Calculations on a (110)-oriented surface of TiNbRu2 in #123 (film thickness 4.3 Å) with r2SCAN meta-GGA (remark: doubtful) yield a N(E) within ~0.2 eV of E_F of 0.763 states/eV per atom. With r2SCAN+SOC, we obtain for a neutral Ca antisite on the Mg site (Ca_Mg) (site 4 of 5) in CaMg14Zr in #123 (calculated in a cell of 32 atoms) a N(E) within ~0.4 eV of E_F of 0.559 states/eV per atom. With DFT (PBEsol), we obtain for a (110)-oriented surface of AuBi in #225 (film thickness 14.4 Å) a N(E) within ~0.2 eV of E_F of 0.502 states/eV per atom. Calculations on F at the C position (F_C) (next to 2 Hf, 1 Mo and 3 Zr) in HfZr2MoC4 in #2 (1 in every 16 substituted) with DFT (PBEsol) yield a N(E) within ~0.4 eV of E_F of 0.311 states/eV per atom. Calculations on a (110)-oriented slab of PtAg3Zn4 (roughly 8 Å in thickness, outermost Ag sites occupied by Cu) with r2SCAN meta-GGA yield a workfunction of 4.5 eV. Calculations on Co at the Au position (Co_Au) in AuTlS2 in #127 (1 in every 8 substituted) with PBE0 yield a calculated largest spacing between adjacent energy levels near the Fermi level of 1.236 eV, a calculated HOMO-LUMO energy gap ΔE_HL of 1.236 eV, a total spin magnetic moment of the cell of 1.998 Bohr magnetons and a maximum spin magnetic moment on a single atom of 1.964 Bohr magnetons. With DFT (PBEsol), we obtain for Ir6Zn3Al2Ga in #65 a N(E) within ~0.4 eV of E_F of 0.296 states/eV per atom, a shear modulus (VRH average) of 115.5 GPa, an E_VRH of 299.2 GPa, a Γ-point frequency of the computational cell's topmost phonon branch of 352.8 cm^-1, an excess enthalpy over a mechanical mixture of P4/mmm Ir2ZnAl and P4/mmm Ir2ZnGa of 0.034 meV atom⁻¹ and a ν_H of 0.295. Calculations on Al3InO6 in #8 with PBEsol+D3 (remark: doubtful: it includes the strain energy of another functional's geometry) yield a formation enthalpy of -2.7 eV per atom. With MACE-MPA-0 (machine-learned potential), we obtain for a neutral Zn vacancy (site 1 of 3) in Sc4IrZn3 in P4/mmm (32-atom cell, from the pure elements) a defect formation enthalpy ΔH_f of 1.3 eV. With r2SCAN meta-GGA, we obtain for a (10-10)-oriented surface of Sr2Ag6Sn in #164 (film thickness 10.3 Å) a workfunction of 2.8 eV. Calculations on a (10-10)-oriented surface of Sc6PtSe2 in #189 (film thickness 19.4 Å) with MS-B86bl yield a N(E) within ~0.2 eV of E_F of 1.051 states/eV per atom. When ZnWO4 (P2/c) is measured, a = 4.693, b = 5.721, c = 4.928 Å (diffraction, on the paper's own axes). Calculations on monoclinic zinc tungstate with r2SCAN meta-GGA yield a unit cell dimension a of 4.674 Å, a b of 5.725 Å, a c of 4.913 Å and a conventional-cell β of 90.58 degrees. With r2SCAN meta-GGA, we obtain for Te at the Se position (Te_Se) (8-fold site) in CmSe2 in #129 (1 in every 16 substituted) a N(E) within ~0.4 eV of E_F of 0.158 states/eV per atom, a spin polarisation near the Fermi level of 0.52 %, a total spin magnetic moment of the cell of 55.26 Bohr magnetons and a maximum spin magnetic moment on a single atom of 6.816 Bohr magnetons. With SCAN, we obtain for Sc at the Hf position (Sc_Hf) in 1T-hafnium ditelluride in #164 (1 in every 9 substituted) (remark: doubtful) a N(E) within ~0.4 eV of E_F of 0.191 states/eV per atom. With PBEsol+U, we obtain for a (001)-oriented surface of UGeO4 in #88 (film thickness 8.2 Å) (remark: doubtful: it includes the strain energy of another functional's geometry) a surface energy γ of 0.5 J/m^2. With r2SCAN meta-GGA, we obtain for Al at the Ni position (Al_Ni) in Sr2NiCuSb2 in #187 (1 in every 4 substituted) a ΔE_sub of -0.1 eV. With PET-OMAD-S (machine-learned potential), we obtain for YScPd2Ga2 in #164 a formation enthalpy of -0.9 eV per atom. Calculations on a (100)-oriented surface of YHOSe in #11 (film thickness 15.4 Å) with SevenNet-l3i5+D3(BJ) (machine-learned potential) yield a surface energy γ of 0.6 J/m^2. With r2SCAN meta-GGA, we obtain for the (100) surface of CaBiS2Cl in C2/m (6.6 Å film) a calculated band gap of 1.6 eV. With BLYP+D3(BJ), we obtain for a sheet of GaSe a calculated largest spacing between adjacent energy levels near the Fermi level of 1.974 eV and a calculated HOMO-LUMO energy gap ΔE_HL of 1.974 eV. Calculations on the (110) surface of Li2ZnGeO4 in Pmn21 (8.2 Å film) with HSE06 hybrid DFT yield a calculated band gap of 4.8 eV. With DFT (PBEsol), we obtain for a (100)-oriented surface of TiMoVO6 in #102 (film thickness 4.7 Å) a workfunction of 5.0 eV. Calculations on a neutral Ca vacancy in a sheet of CaO4Cl2 (28-atom cell, from the pure elements) with r2SCAN meta-GGA yield a defect formation enthalpy ΔH_f of 8.9 eV. Calculations on a (110)-oriented surface of MgPtPdAl in #216 (film thickness 4.4 Å) with MACE-MPA-0 (machine-learned potential) yield a surface energy γ of 1.0 J/m^2.